Computed values

Experimentally, unstrained AgF2 (Pbca) has a volume of 13.80 Å³/atom (diffraction). hybrid DFT (HSE06) predicts that AgF₂ (space group P2₁/c, monoclinic) (biaxial ε_∥ = -0.5%, (001) plane) has a cell volume per atom of 15.7 Å³/atom.
In the lab, CuBr (F-43m) shows a volume of 23.03 Å³/atom (diffraction). DFT (LDA) predicts that gamma-CuBr has a cell volume per atom of 21.3 Å³/atom.